In the lab, Cs3Sb2Br9 (P-3m1) shows a = 7.902, c = 9.712 Å (layered vacancy-ordered perovskite, 300 K, powder XRD). At the DFT-PBEsol level, Cs3Sb2Br9 (P-3m1) shows a calculated density of 4.396 g/cm³, a mean distance to the closest neighbouring atom of 2.981 angstrom, a lattice constant a of 7.843 angstrom, a unit-cell edge length c of 9.652 angstrom and an average distance from Sb to its 6 nearest neighbors of 2.785 angstrom.
According to DFT-PBEsol, ordered Sn0.75Ge0.25Se (R3m) has a calculated density of 6.048 g/cm³, a mean distance to the closest neighbouring atom of 2.791 angstrom, a lattice constant a of 8.324 angstrom, a unit-cell edge length c of 10.22 angstrom and an average distance from Se to its 6 nearest neighbors of 2.950 angstrom.
At the DFT-PBE level, In3Ga3P2Sb4 (Cm) shows a calculated density of 5.146 g/cm³, a mean distance to the closest neighbouring atom of 2.579 angstrom, a lattice constant a of 14.42 angstrom, a unit-cell parameter b of 4.375 angstrom, a unit-cell edge length c of 12.44 angstrom and a β angle of the conventional unit cell of 114.9 °.
Measurements on MgSiN2 (Pna21) find a density of 3140 kg/m³, or 3.14 g/cm³ (ceramic, 300 K) and a = 5.272, b = 6.473, c = 4.986 Å (300 K, time-of-flight neutron powder diffraction, on the paper's own axes). At the DFT-PBE level, orthorhombic MgSiN2 (Pna21) shows a calculated density of 3.081 g/cm³, a mean distance to the closest neighbouring atom of 1.836 angstrom, a lattice constant a of 5.309 angstrom, a unit-cell parameter b of 6.495 angstrom, a unit-cell edge length c of 5.027 angstrom and an average distance from Mg to its 4 nearest neighbors of 2.105 angstrom.
At the DFT-PBEsol level, Sn2FeTaO6 (Fm-3m) (remark: not the ground state) shows a calculated density of 7.575 g/cm³, a mean distance to the closest neighbouring atom of 2.145 angstrom, a lattice constant a of 7.937 angstrom and an average distance from Sn to its 12 nearest neighbors of 2.806 angstrom.
According to DFT-PBE, Ti2ZrNbO8 (C222) has a calculated density of 4.384 g/cm³, a mean distance to the closest neighbouring atom of 1.995 angstrom, a lattice constant a of 5.550 angstrom, a unit-cell parameter b of 10.03 angstrom, a unit-cell edge length c of 5.548 angstrom and an average distance from Ti to its 6 nearest neighbors of 2.011 angstrom.
At the DFT-PBE level, Cu6In3Al2GaO12 (P-31m) shows a calculated density of 5.795 g/cm³, a mean distance to the closest neighbouring atom of 1.923 angstrom, a lattice constant a of 5.434 angstrom, a unit-cell edge length c of 11.67 angstrom, an average distance from Ga to its 6 nearest neighbors of 2.089 angstrom and an average distance from Al to its 6 nearest neighbors of 2.007 angstrom.
At the DFT-PBEsol level, In3Ga2Al3P3N5 (Cm) shows a calculated density of 4.827 g/cm³, a mean distance to the closest neighbouring atom of 2.060 angstrom, a lattice constant a of 23.18 angstrom, a unit-cell parameter b of 3.534 angstrom, a unit-cell edge length c of 6.132 angstrom and a β angle of the conventional unit cell of 94.72 °.
According to DFT-PBEsol, Sb4AsPS4 (Cm) has a calculated density of 5.262 g/cm³, a mean distance to the closest neighbouring atom of 2.463 angstrom, a lattice constant a of 10.52 angstrom, a unit-cell parameter b of 3.925 angstrom, a unit-cell edge length c of 12.08 angstrom and a β angle of the conventional unit cell of 114.1 °.
In the lab, TlGaTe2 (I4/mcm) shows a = 8.429 Å. At the DFT-PBE level, TlGaTe2 (I4/mcm) shows a calculated density of 6.793 g/cm³, a mean distance to the closest neighbouring atom of 2.881 angstrom, a lattice constant a of 8.642 angstrom, a unit-cell edge length c of 6.930 angstrom and an average distance from Ga to its 4 nearest neighbors of 2.687 angstrom.
At the PBE+D3(BJ) level, BiSb3STe5 (Cm) shows a calculated density of 6.780 g/cm³, a mean distance to the closest neighbouring atom of 2.989 angstrom and an average distance from S to its 6 nearest neighbors of 2.912 angstrom.
When SiC (F-43m) is measured, the density is 3.22 g/cm³ (3C, 300 K). According to DFT-PBE, 3C-SiC has a calculated density of 3.156 g/cm³, a mean distance to the closest neighbouring atom of 1.899 angstrom, an average distance from C to its 4 nearest neighbors of 1.899 angstrom and an average distance from Si to its 4 nearest neighbors of 1.899 angstrom.
At the DFT-PBE level, Ga6PNAs4 (Cm) shows a calculated density of 5.031 g/cm³, a mean distance to the closest neighbouring atom of 2.293 angstrom, a lattice constant a of 14.49 angstrom, a unit-cell parameter b of 3.898 angstrom, a unit-cell edge length c of 9.272 angstrom and a β angle of the conventional unit cell of 105.9 °.
At the DFT-PBEsol level, Zr2TaRuO8 (Imm2) shows a calculated density of 6.865 g/cm³, a mean distance to the closest neighbouring atom of 2.012 angstrom, a lattice constant a of 6.757 angstrom, a unit-cell parameter b of 6.771 angstrom, a unit-cell edge length c of 6.265 angstrom and an average distance from Ru to its 6 nearest neighbors of 2.042 angstrom.
At the DFT-PBEsol level, TeSe5 (P1) shows a calculated density of 5.755 g/cm³, a mean distance to the closest neighbouring atom of 2.488 angstrom, a lattice constant a of 4.076 angstrom, a unit-cell parameter b of 6.628 angstrom, a unit-cell edge length c of 6.651 angstrom and an average distance from Te to its 2 nearest neighbors of 2.632 angstrom.
Experimentally, Na2CaV4O12 (P4/nbm) has a = 10.438, c = 4.939 Å (powder diffraction). At the DFT-PBEsol level, Na2CaV4O12 (P4/nbm) shows a calculated density of 3.010 g/cm³, a mean distance to the closest neighbouring atom of 1.801 angstrom, a lattice constant a of 10.35 angstrom, a unit-cell edge length c of 4.963 angstrom and an average distance from Ca to its 8 nearest neighbors of 2.433 angstrom.
At the DFT-r2SCAN level, InGa2SbAs2 (C2) shows a calculated density of 5.471 g/cm³, a mean distance to the closest neighbouring atom of 2.543 angstrom and an average distance from Ga to its 4 nearest neighbors of 2.533 angstrom.
At the DFT-r2SCAN level, Si3Ge (P-4m2) shows a calculated density of 3.127 g/cm³, a mean distance to the closest neighbouring atom of 2.374 angstrom, an average distance from Si to its 4 nearest neighbors of 2.377 angstrom and an average distance from Ge to its 4 nearest neighbors of 2.399 angstrom.
At the DFT-PBEsol level, ordered Cd0.25Mg0.5Zn0.25O (Pm) shows a calculated density of 4.681 g/cm³, a mean distance to the closest neighbouring atom of 1.990 angstrom, a lattice constant a of 5.320 angstrom, a unit-cell parameter b of 3.329 angstrom, a unit-cell edge length c of 5.816 angstrom and a β angle of the conventional unit cell of 90.41 °.
At the DFT-r2SCAN level, Cd2Ti3O8 (R-3m) shows a calculated density of 4.951 g/cm³, a mean distance to the closest neighbouring atom of 1.988 angstrom, a lattice constant a of 6.074 angstrom, a unit-cell edge length c of 15.63 angstrom and an average distance from Cd to its 4 nearest neighbors of 2.166 angstrom.
At the DFT-r2SCAN level, ordered Sn0.125Ge0.125Si0.75 (Cm) shows a calculated density of 3.398 g/cm³, a mean distance to the closest neighbouring atom of 2.388 angstrom, a lattice constant a of 7.924 angstrom, a unit-cell parameter b of 7.932 angstrom, a unit-cell edge length c of 6.849 angstrom and a β angle of the conventional unit cell of 125.2 °.
At the DFT-PBEsol level, ZnTa3Ga (Cmmm) shows a calculated density of 13.98 g/cm³, a mean distance to the closest neighbouring atom of 2.529 angstrom, a lattice constant a of 9.621 angstrom, a unit-cell parameter b of 9.679 angstrom, a unit-cell edge length c of 3.458 angstrom and a mean shortest distance from Zn to any other atom of 2.366 angstrom.
According to PBE+D3(BJ), ScBiSb2Te6 (Pm) has a calculated density of 6.667 g/cm³, a mean distance to the closest neighbouring atom of 2.955 angstrom, a lattice constant a of 7.398 angstrom, a unit-cell parameter b of 4.230 angstrom, a unit-cell edge length c of 10.36 angstrom and a β angle of the conventional unit cell of 104.1 °.
At the DFT-PBEsol level, LaYSc2O6 (Pmn21) shows a calculated density of 5.444 g/cm³, a mean distance to the closest neighbouring atom of 2.128 angstrom, a lattice constant a of 7.956 angstrom, a unit-cell parameter b of 5.742 angstrom, a unit-cell edge length c of 5.525 angstrom and an average distance from La to its 8 nearest neighbors of 2.583 angstrom.
According to DFT-PBE, ordered Fe2Co3Al0.5Ga0.5 (I4/mmm) has a calculated density of 8.015 g/cm³, a mean distance to the closest neighbouring atom of 2.455 angstrom, a lattice constant a of 4.043 angstrom, a unit-cell edge length c of 17.07 angstrom, an average distance from Al to its 8 nearest neighbors of 2.510 angstrom and an average distance from Ga to its 8 nearest neighbors of 2.510 angstrom.
At the DFT-PBEsol level, Pd3PtGe2Si2 (Pm) shows a calculated density of 9.732 g/cm³, a mean distance to the closest neighbouring atom of 2.461 angstrom, a lattice constant a of 5.672 angstrom, a unit-cell parameter b of 3.530 angstrom, a unit-cell edge length c of 6.100 angstrom and a β angle of the conventional unit cell of 90.01 °.
At the DFT-PBEsol level, Ta2Nb3Mo (P-3m1) shows a calculated density of 11.93 g/cm³, a mean distance to the closest neighbouring atom of 2.784 angstrom, a lattice constant a of 4.605 angstrom, a unit-cell edge length c of 5.583 angstrom, an average distance from Ta to its 8 nearest neighbors of 2.816 angstrom and an average distance from Mo to its 8 nearest neighbors of 2.800 angstrom.
According to DFT-PBEsol, Hf3ScN4 (Pm-3m) has a calculated density of 11.69 g/cm³, a mean distance to the closest neighbouring atom of 2.244 angstrom, a lattice constant a of 4.488 angstrom, an average distance from Hf to its 6 nearest neighbors of 2.244 angstrom and an average distance from Sc to its 6 nearest neighbors of 2.244 angstrom.
According to DFT-PBEsol, L12 Pd3Au (Pm-3m) has a calculated density of 14.19 g/cm³, a mean distance to the closest neighbouring atom of 2.775 angstrom, an average distance from Au to its 12 nearest neighbors of 2.775 angstrom and an average distance from Pd to its 12 nearest neighbors of 2.775 angstrom.
According to r²SCAN+D3(BJ), AsP (R3m) has a calculated density of 4.692 g/cm³, a mean distance to the closest neighbouring atom of 2.412 angstrom, an average distance from As to its 3 nearest neighbors of 2.412 angstrom and an average distance from P to its 3 nearest neighbors of 2.412 angstrom.
According to DFT-PBEsol, YScAl2N4 (Pmm2) has a calculated density of 4.746 g/cm³, a mean distance to the closest neighbouring atom of 2.099 angstrom, a lattice constant a of 3.058 angstrom, a unit-cell parameter b of 4.542 angstrom, a unit-cell edge length c of 6.142 angstrom and an average distance from Al to its 6 nearest neighbors of 2.137 angstrom.
According to DFT-PBEsol, Rb4PdPtCl8 (I4/mmm) has a calculated density of 3.479 g/cm³, a mean distance to the closest neighbouring atom of 2.593 angstrom, a lattice constant a of 10.08 angstrom, a unit-cell edge length c of 8.707 angstrom, an average distance from Pt to its 4 nearest neighbors of 2.295 angstrom and an average distance from Pd to its 4 nearest neighbors of 2.295 angstrom.